r2SCAN predicts that CuGaO3 [R-3] has a ΔE_f of -1.28 eV/atom.
r2SCAN+rVV10 gives GeWO5 [#14] a ΔE_f of -2.09 eV/atom.
r2SCAN predicts that Zn3Au10F8 (zinc gold fluoride) [#10] (NM calculation) has a ΔE_f of -1.23 eV/atom.
r2SCAN+rVV10 gives FeTa2Te6 (iron tantalum telluride) [#12] a ΔE_f of -0.27 eV/atom.
r2SCAN+rVV10 predicts that CoIr2S5 (cobalt iridium sulfide) [#31] has a ΔE_f of -0.49 eV/atom.
r2SCAN+U gives Cu3Co9O16 (copper cobalt oxide) [#8] a ΔE_f of -1.15 eV/atom.
r2SCAN+rVV10 gives GaMoTe2 (gallium molybdenum telluride) [#2] a ΔE_f of -0.10 eV/atom.
r2SCAN gives antiperovskite Ni3MgC a ΔE_f of -0.11 eV/atom.
r2SCAN predicts that TaRu3TiSr6O18 [#146] has a ΔE_f of -2.58 eV/atom.
r2SCAN predicts that Tc2SrK2O5F2 [#139] has a ΔE_f of -2.38 eV/atom.
r2SCAN predicts that AlMgGeN3 [#4] has a ΔE_f of -1.02 eV/atom.
r2SCAN gives Ga2SiO3 [P1] a ΔE_f of -2.04 eV/atom.
r2SCAN gives the Cr-Au compound CrAu5 [#164] a ΔE_f of -0.04 eV/atom.
r2SCAN predicts that CoGaGe2 [I4/mmm] has a ΔE_f of 0.00 eV/atom.
r2SCAN predicts that Zn2Al2O5 (zinc aluminum oxide) [#26] has a ΔE_f of -2.55 eV/atom.
r2SCAN gives PtSi2O6 [P42/mnm] a ΔE_f of -2.08 eV/atom.
r2SCAN+rVV10 gives rhombohedral aluminum carbide a ΔE_f of -0.23 eV/atom. In experiments on Al4C3 (R-3m), the formation enthalpy is -207 kJ/mol (at 298 K, by solution calorimetry).
r2SCAN gives Zr2GeN4 [#11] a ΔE_f of -1.25 eV/atom.
r2SCAN+rVV10 predicts that CrRuO5 (chromium ruthenium oxide) [#4] has a ΔE_f of -1.43 eV/atom.
r2SCAN+rVV10 gives Y2ZnSe4 (yttrium zinc selenide) [#62] a ΔE_f of -1.78 eV/atom.
r2SCAN gives BaSrZrO4 (barium strontium zirconium oxide) [#57] a ΔE_f of -3.39 eV/atom.
r2SCAN+rVV10 gives Te2S5 [P2/c] a ΔE_f of 0.06 eV/atom.
r2SCAN+U+rVV10 gives NbFeO2F4 [#156] a ΔE_f of -2.84 eV/atom.
r2SCAN gives the Fe-Ni-Au compound FeNi2Au [#123] a ΔE_f of 0.02 eV/atom.
r2SCAN gives the Mn-Co-Ga compound Mn3Co4Ga5 [#10] a ΔE_f of -0.19 eV/atom.
r2SCAN gives Ru2Nb2O5 (ruthenium niobium oxide) [#11] a ΔE_f of -2.06 eV/atom.
r2SCAN predicts that GaGe14As [#216] has a ΔE_f of 0.00 eV/atom.
r2SCAN+rVV10 gives Zn4SnO5 (zinc tin oxide) [#4] a ΔE_f of -1.59 eV/atom.
r2SCAN gives GeSiSe4 [P21/c] a ΔE_f of -0.42 eV/atom.
r2SCAN+rVV10 predicts that YBiSnO6 [P-1] has a ΔE_f of -2.15 eV/atom.
r2SCAN gives Pt3C (platinum carbide) [#2] a ΔE_f of 0.07 eV/atom.
r2SCAN predicts that the Fe-Ir-Cd compound Fe3IrCd [#123] has a ΔE_f of 0.03 eV/atom.